Computed values

a hydrogen-like model (on r2SCAN's band mass) predicts that interstitial H in Be4Si3C5 (I-4m2) (remark: a hydrogen-like estimate) has a donor energy level below the bottom of the conduction band of 0.03 eV and a deepest defect level measured from the nearest band edge of 0.03 eV.

r²SCAN predicts that NiBe3 (Immm) has a rigidity modulus of 104 GPa and a Young's modulus of 257 GPa.

r²SCAN predicts that a (0001)-oriented surface of N1 O1 Ti4 (P-3m1, trigonal) has a work function Φ of 4.4 eV.

r²SCAN predicts that a hydrogen interstitial (H_i) in N1 Ta1 (Pm, monoclinic) has an E_b of one added H atom of -1.08 eV, a volume occupied by a single inserted H atom of 2.0 Å^3 and a change in the cell's net magnetic moment due to a single hydrogen interstitial of 0.00 Bohr magnetons.

r²SCAN predicts that Ge3 Sc4 Ti1 (P-31m, trigonal) has a bulk modulus B_0 of 94 GPa.

r²SCAN gives the (100) surface of Ti2CoNiSb2 (P-4m2) (no spin) an E_surf of 1.4 J/m^2.

r²SCAN predicts that the (210) surface of B2 TiRu (Pm-3m) has a work function Φ of 3.9 eV.

HSE06 with independent particles predicts that Se1 Zn1 (P-3m1, trigonal) (wavelength: 589) has a linear absorption coefficient at a wavelength of 589 nm from HSE06 hybrid-functional bands of 0 per μm, an independent-particle optical dielectric constant from the HSE06 band structure of 4.18 and a V_d (HSE06 bands) of 11.7. Experimentally, Se1 Zn1 (zincblende, F-43m) has an electronic permittivity of 6.2 (300 K).

HSE06 gives Ga2 Li1 O13 Ta3 Zr1 (P21, monoclinic) a volume per atom of 11 Å3/atom.

r2SCAN+rVV10 predicts that K2 S1 (Fm-3m, cubic) has a volume per atom of 33 Å3/atom. Experiment gives it a volume of 33.65 Å³/atom (diffraction).

r²SCAN gives a (20-25)-oriented surface of Cu1 Mg2 Ni3 (R-3m, rhombohedral) (no spin) a work function Φ of 4.0 eV.

GGA-PBEsol predicts that K2MnPt9Si5 (C2) has a maximum on-site magnetic moment of 3.89 Bohr magnetons, a spontaneous magnetization of 0.00 T, a spin polarization ratio at the Fermi energy (absolute value) of 0.00 % and a ferromagnetic stabilization energy relative to the lowest competing magnetic order of -24 meV per magnetic atom.